Task: estimate the r2SCAN result for a neutral Hf interstitial in Hf2NbAl in Cmcm (32-atom cell).
Answer: largest shift of a host atom 1.876 Å

Q: What does HSE06 give for Y2IrAuC in No. 123?
A: The elastic constant C33 is 479.7 GPa, the elastic constant C44 is 41.06 GPa and the Poisson's ratio (Hill average) is 0.283.

Task: estimate the LDA result for the (11-20) surface of FrLuS2 in R-3m (9.9 Å film).
Answer: electron affinity 2.31 eV

Q: What does r2SCAN give for A15 Nb3Au?
A: The lattice constant a is 5.217 Å.
When it is measured, a = 5.203 Å.

Task: estimate the r2SCAN+D3(BJ) result for a vanadium dopant on a tungsten site (next to 6 S) in NbW3S6Se2 in No. 44 (1 out of 6).
Answer: density of states within about 0.4 eV of the Fermi level 0.330 states/eV per atom

Task: estimate the HSE06+D3(BJ) result for a vanadium dopant on a titanium site in TiMoSSe3 in No. 187 (1 out of 6).
Answer: net spin moment of the cell 1.095 μB and largest spin moment on one atom 1.143 μB

Task: estimate the r2SCAN result for FePt3Ga in No. 15.
Answer: net magnetic moment 0.78 μB per atom

Q: What does MACE-MPA-0 (machine-learned potential) give for Rh8Co in No. 139 (remark: not the ground state)?
A: The formation energy is 0.03 eV per atom.

Task: estimate the r2SCAN result for Ca2HfIr3(10-10) in No. 194 (slab thickness = 4.9 Å).
Answer: surface energy 1.39 J/m²

Task: estimate the optPBE-vdW result for ZnSi34C35 in No. 146 (remark: doubtful: the moment doesn't fit the electron count, so bands are partly filled on this k-mesh).
Answer: calculated widest gap near the Fermi level 1.794 eV and calculated gap between filled and empty levels 0.000 eV

Task: estimate the BEEF-vdW result for Sr4Ag4TeS3Br4 in I4mm (remark: doubtful: it includes the strain energy of another functional's geometry).
Answer: energy of mixing from SrAgTeBr and SrAgSBr in the P4/nmm structure 19.35 meV/atom

Q: What does PBEsol give for a neutral silicon interstitial in SnSi9 in No. 82 (30-atom supercell) (remark: doubtful)?
A: The net spin moment of the cell is 0.251 μB and the largest spin moment on one atom is 0.018 μB.

Q: What does r2SCAN give for a silicon dopant on a bismuth site in KBiO2 in No. 15 (1 out of 8)?
A: The net spin moment of the cell is 1 μB and the largest spin moment on one atom is 0.045 μB.

Task: estimate the r2SCAN result for a neutral tin vacancy in Sc5Sn3 in No. 193 (32-atom supercell).
Answer: density of states within about 0.4 eV of the Fermi level 0.779 states/eV per atom

Task: estimate the PBEsol result for NiFe in No. 141.
Answer: net magnetic moment 1.62 μB per atom
Measurements on Fe0.5Ni0.5 (alloy, Fm-3m) find a saturation moment per atom of 1.65 μB (magnetisation).

Q: What does HSE06 give for a neutral Zr-on-Hf antisite (site 1 of 2) in Hf3ZrO8 in P-42m (24-atom cell, from the pure elements)?
A: The formation energy is 0.06 eV.